Calculated properties

According to G₀W₀@r2SCAN, with spin-orbit coupling where it matters, averaged at 300 K, over all directions, CeBaN2 (#166) (start: r²SCAN, carriers: electrons) has a mean G₀W₀ electron effective mass of 0.28 mₑ.
According to a photodiode's simulation (drift-diffusion, with HSE06's gap and AMSET on r2SCAN's bands), orthorhombic MoBi2O6 has a η × f_3dB of 0.00 GHz and a QE (λ = 430 nm) of 0.00 %.
At the an optimally tuned hybrid level, BN (P42/mnm) shows a theoretical VBM–CBM gap of 6.96 eV. As measured, BN (hexagonal, P63/mmc) has a band gap of 6.4 eV (approximate).
According to GGA-PBEsol, Al3Ga2Zn (#164) has a net magnetization of 0.00 μ_B/atom.
At the HSE level, In2CdGeAs4 (#82) shows a theoretical VBM–CBM gap of 0.10 eV.
At the r2SCAN+rVV10 level, ScHfCAs (P63mc) shows a density of 8.06 g/cc, an E_hull (compound itself excluded from the hull) of 259 meV/atom, an E_coh of 6.53 eV atom⁻¹ and a DOS(EF) of 0.34 per eV per atom.
According to HSE, InI (#225) has a theoretical min. direct gap of 1.73 eV.
At the BSE on r2SCAN level, SiCO4 (#82) shows a linear dichroism at the C 1s absorption edge of 3.70 Mb and a BSE core-exciton binding energy of the first C K-edge peak of 2.9 eV.
At the SCAN level, Y2BaO4 (#62) shows a density of 5.80 g/cc.
At the HSE level, Sc11Nb3O24 (P1) shows a theoretical VBM–CBM gap of 4.80 eV.
According to phonons alone in r2SCAN, at 300 K, Sc3SiSe2 (C2/m) has an electronic mean free path ℓ at T = 300 K calculated with r²SCAN of 10.3 nm.
According to r2SCAN+U, NiPbNa2O4 (#91) has a ΔEf of -1.46 eV atom⁻¹.
According to r²SCAN, Sr2AuSi3 (Fmmm) has a modulus of elasticity in shear of 52 GPa and a Young's modulus of 125 GPa.
According to r²SCAN, Zr4Lu2O11 (#8) has a modulus of elasticity in shear of 93 GPa and a Young's modulus of 243 GPa.
According to r²SCAN, Cu2BaSe2 (#139) has an average volume per atom of 21.5 Å³ per atom. As measured, it has a volume of 21.52 Å³/atom (diffraction).
At the r²SCAN level, K6NpB48 (Pm-3m) shows a ΔEf of -0.09 eV atom⁻¹.
At the r²SCAN level, Ca2AsSe (R-3m) shows a ΔEf of -1.63 eV atom⁻¹.
At the r²SCAN level, the ReTi5Zr3 (012) surface (#1) shows a surface energy per unit area of 1.94 J m-2.
According to r²SCAN, Nd2La2O5 (#12) has an average volume per atom of 18.1 Å³ per atom.
According to r2SCAN+rVV10, the BeSiS3 (102) surface (#122) (remark: perhaps lowered by a distortion) has a surface energy per unit area of 0.80 J m-2.
At the AMSET without the carriers' screening of phonons (r2SCAN's bands fitted to HSE06's, with spin-orbit coupling) level, ZnCsSb (#194) (temperature: 600, bands: hse06, carriers: holes, doping: 19) shows a μp at 600 K from AMSET of 73 cm² V⁻¹ s⁻¹, a μh (AMSET, 600 K, second-best axis) of 108 cm² V⁻¹ s⁻¹, a polar optical phonon (POP) fraction of intrinsic hole scattering at 600 K of 94 %, a polar optical phonon scattering rate of holes in the pure crystal at 600 K of 101.7 per ps, a hole drift mobility μ computed using AMSET at a carrier density of 10¹⁹ cm⁻³ and 600 K of 58 cm² V⁻¹ s⁻¹ and an electrical conductivity σ computed with AMSET for 10¹⁹ cm⁻³ hole doping at 600 K of 92 S/cm.
At the Meep, on r2SCAN with the gap of HSE06 level, Zr2O3S (#129) (gap: HSE06) shows a mask's best-focus shift between two pitches of 7.7 nm and an image contrast of the mask's dense lines of 99.2 %.
According to HSE, Ga2Ge3O9 (#8) (temperature: 300) has a κL,c (300 K, BTE, HSE06) of 15.81 W m⁻¹ K⁻¹.
According to r²SCAN, Re2Al (I4/mmm) has a density of 15.57 g/cc, an E_hull (compound itself excluded from the hull) of -67 meV/atom, an E_coh of 6.53 eV atom⁻¹ and a DOS(EF) of 0.46 per eV per atom.
According to r²SCAN, CaC6 (#194) has a net magnetization of 0.00 μ_B/atom.
At the r²SCAN level, Sc2TeO6 (#136) shows a r2SCAN-calculated ε_inf of 4.14.
According to vdW-DF-cx, ScSbO3 (#148) has a ΔEf of -2.48 eV atom⁻¹.
According to DD-RSH-CAM, CaScO4B (#62) has a theoretical VBM–CBM gap of 8.27 eV.
According to HSE, RhCoCaO4 (#62) has a theoretical min. direct gap of 2.73 eV and a theoretical E_gap with SO coupling of 2.74 eV.
At the r2SCAN+U level, TiAlB2O6 (#15) shows a Λ50 (r2SCAN+U phonon BTE, 300 K) of 62.9 nm, a Γ_4ph/Γ_total of heat-carrying phonons at 300 K (r2SCAN+U, BTE) of 3.2 % and a lattice heat conductivity per unit linear thermal expansivity λ_lat/α (r2SCAN+U, 300 K) of 2.55 MW/m.
According to r²SCAN, FeMn5As2Se2 (#99) has a density of 5.64 g/cc, an E_hull (compound itself excluded from the hull) of 166 meV/atom, an E_coh of 3.59 eV atom⁻¹ and a DOS(EF) of 0.31 per eV per atom.
According to r²SCAN, the (310) surface of NaAuS (C2/m) has a surface energy per unit area of 0.26 J m-2.